With r2SCANh, we obtain for Al2 In1 P3 (Cc, no. 9) a calculated smallest direct band-gap energy Eg,dir of 2.61 eV, a calculated band-gap energy (incl. SOC) of 2.40 eV, a ρ of 3.30 g/cm^3 and an energy above the lowest-energy combination of other phases of 4 meV/atom.
Calculations on Hg1 O4 Te1 (P2/c, no. 13) with HSEsol yield a calculated smallest direct band-gap energy Eg,dir of 3.22 eV, a calculated band-gap energy (incl. SOC) of 2.61 eV, a ρ of 7.76 g/cm^3 and an energy above the lowest-energy combination of other phases of -16 meV/atom.
With HSEsol, we obtain for O4 Pb1 Zr1 (I41/a, no. 88) a calculated smallest direct band-gap energy Eg,dir of 3.25 eV, a ρ of 8.56 g/cm^3 and an energy above the lowest-energy combination of other phases of 46 meV/atom.
Calculations on Hf1 O5 Sc2 (Cmcm, no. 63) with hybrid DFT (HSE06) yield a calculated smallest direct band-gap energy Eg,dir of 6.69 eV.
Calculations on Mn1 O4 Pd1 (I41md, no. 109) with hybrid DFT (HSE06) yield a calculated smallest direct band-gap energy Eg,dir of 1.59 eV and a calculated band-gap energy (incl. SOC) of 1.41 eV.
With hybrid DFT (HSE06), we obtain for Hf2 N4 Zr1 (Cmcm, no. 63) a calculated smallest direct band-gap energy Eg,dir of 0.97 eV.
With HSEsol, we obtain for Magnéli phase V4O7 a calculated smallest direct band-gap energy Eg,dir of 1.47 eV, a ρ of 4.87 g/cm^3 and an energy above the lowest-energy combination of other phases of 12 meV/atom. In experiments on it, the band gap is 0.15 eV.
Calculations on Cu1 Ga5 Se8 (P-42m, no. 111) with hybrid DFT (HSE06) yield a calculated smallest direct band-gap energy Eg,dir of 1.57 eV.
Calculations on LaSeI (Pmmn) with hybrid DFT (HSE06) yield a calculated smallest direct band-gap energy Eg,dir of 3.46 eV.
With hybrid DFT (HSE06), we obtain for beta-V2O5 a calculated smallest direct band-gap energy Eg,dir of 3.21 eV. When V2O5 (Pmmn) is measured, the smallest direct gap is 2.3 eV (powder, diffuse reflectance).
Calculations on ordered Cd0.2Zn0.8Se0.8S0.2 (Imm2, no. 44) with hybrid DFT (HSE06) yield a calculated smallest direct band-gap energy Eg,dir of 2.30 eV.
With r2SCAN+U, we obtain for Gd2 O15 W4 (P21/c, no. 14) a calculated smallest direct band-gap energy Eg,dir of 4.52 eV and a calculated band-gap energy (incl. SOC) of 4.40 eV.